compound & space group & functional & result & expt. \\
\hline
hexagonal Rb$_3$Sb & P6$_3$/mmc & PBE & calculated density 3.09 g cm⁻³; energy above the lowest-energy combination of other phases -56 meV/atom; cohesive energy 1.62 eV atom⁻¹ & Rb3Sb (cubic): density = 3.64 g/cm³ (X-ray density) \\
trigonal Al$_3$SbO$_6$ & P$\bar{3}$ & r²SCAN+rVV10 & incompressibility 73 GPa & - \\
CsSbS2 & P21/c & r²SCAN+rVV10 & cell volume per atom 32.1 Å3/atom & volume = 32.64 Å³/atom (diffraction) \\
orthorhombic Cs$_2$O$_2$ & Immm & r²SCAN+rVV10 & calculated density 4.86 g cm⁻³; energy above the lowest-energy combination of other phases -88 meV/atom; cohesive energy 3.04 eV atom⁻¹ & density = 4.74 g/cm³ (powder, X-ray density) \\
monoclinic Rb$_2$Te$_5$ & C2/m & r²SCAN+rVV10 & calculated density 4.94 g cm⁻³; energy above the lowest-energy combination of other phases -19 meV/atom; cohesive energy 2.67 eV atom⁻¹ & - \\
AgSn2SbSe4 & Cmmm & HSEsol & calculated energy gap 0.00 eV & - \\
CaC2-type LuC$_2$ & - & r²SCAN & cell volume per atom 12.7 Å3/atom & - \\
NaSc2I6 & P3 & HSE06 & calculated min. direct gap 1.33 eV & - \\
orthorhombic BaCuScSe$_3$ & Cmcm & DD-r²SCANH with spin-orbit coupling & calculated energy gap 1.58 eV & - \\
orthorhombic BaAlPa$_2$N$_5$ & Immm & r²SCAN & cell volume per atom 14.2 Å3/atom & - \\
rhombohedral TlFe$_3$(SO$_4$)$_2$(OH)$_6$ & R$\bar{3}$m & r²SCAN & ΔH$_f$ -1.38 eV atom⁻¹ & - \\
Heusler Ni$_2$MnAl & - & r²SCAN & highest magnetic moment on any atom 3.63 μ_B; volume magnetization μ$_{0M}$ 1.16 T; magnitude of the spin polarisation of the Fermi-level density of states 56 %; energy of the lowest non-ferromagnetic order relative to the ferromagnetic state 48 meV per magnetic atom & - \\
monoclinic RbFeS$_2$ & C2 & r²SCAN+rVV10 & cell volume per atom 25.0 Å3/atom & - \\
CaIrO3-type NaMgF$_3$ & - & HSE06 & cell volume per atom 11.2 Å3/atom & NaMgF3 (Pnma): volume = 11.29 Å³/atom (diffraction) \\
tetragonal CuFeI$_4$ & I$\bar{4}$ & r²SCAN+U & highest magnetic moment on any atom 3.78 μ_B; volume magnetization μ$_{0M}$ 0.00 T; energy of the lowest non-ferromagnetic order relative to the ferromagnetic state -20 meV per magnetic atom & - \\
BaCd(N3)4 & I-42m & DD-r²SCANH with spin-orbit coupling & calculated energy gap 7.23 eV & - \\